Computed values

Compound; Space group; System; Functional; Remark; Result; experiment
Hg3Zn4Te7; No. 160; R3m atomic arrangement with 14% mixed pairs; DFT-r2SCAN; -; "density 6.617 g/cm³; mean distance to the nearest neighbour 2.707 Å; lattice constant a 4.456 Å; lattice constant c 76.90 Å"; -
Ti2Fe2Rh2GaAl; No. 115; under +2.25% shear between [100] and [001]; DFT-HSE06; -; "calculated smallest direct gap 1.018 eV; energy relative to the unstrained cell 3.167 meV/atom; shear stress 3.487 GPa"; -
Y6As5S; No. 12; +1% biaxial strain parallel to (001); DFT (LDA); -; density of states within about 0.4 eV of the Fermi level 0.176 states/eV per atom; -
lithium sulfide; No. 62; -; DFT-r2SCAN; -; volume 14.5 Å³ per atom; Li2S (Fm-3m): volume = 15.62 Å³/atom (diffraction)
carbon dioxide; No. 62; at 1.5 GPa; r²SCAN+D3(BJ); -; volume 12.3 Å³ per atom; CO2 (Pa-3) at ambient pressure: volume = 14.82 Å³/atom (150 K, diffraction)
Tl4CdHgSi2Se8; No. 111; -; SOGGA11-X; -; "onset of strong absorption (10 per μm) 3.692 eV; reflectance at 589 nm 20.56 %; refractive index at 589 nm 2.659; refractive index at 193 nm 2.754; extinction coefficient at 193 nm 2.009"; -
Ir2RhCo4Ni; No. 123; -; DFT-r2SCAN; doubtful; formation energy 0.03 eV per atom; -
Sr5Ag; P4/mmm; -; HISS; -; calculated band gap 0.00 eV; -
Hf5Al2N3; No. 166; +1% strain along [11-20], no Poisson relaxation; DFT-HSE06; -; calculated band gap 0.00 eV; -
Co3Cu2In; C2/m; -; TM; -; net magnetic moment 0.76 μB per atom; -
Ba2Pb4HfO8; No. 139; at 6 GPa; DFT-HSE06; -; "lattice constant a 7.213 Å; lattice constant c 10.24 Å; density 8.786 g/cm³; mean distance to the nearest neighbour 2.341 Å; shortest distance from O to its first shell of neighbours 2.087 Å; longest distance from O to its first shell of neighbours 2.561 Å"; -
MgMoN2; No. 194; -1.5% biaxial strain parallel to (0001); DFT (LDA); -; calculated smallest direct gap 1.732 eV; -
triuranium silicide; No. 140; +2.4% biaxial strain parallel to (100); optB88-vdW; -; density of states within about 0.2 eV of the Fermi level 2.346 states/eV per atom; -
PuGe2; C2/c; +2.25% uniaxial strain along [001]; DFT-HSE06; -; net magnetic moment 0.00 μB per atom; -
LaTiP2; No. 166; -; PET-MAD-S 1.6 (machine-learned potential); -; volume 20.7 Å³ per atom; -
In4Al3P6Sb; R3m; on the lattice of In4Ga3P6Sb; PET-OMat-S (machine-learned potential); -; bulk modulus 61 GPa; -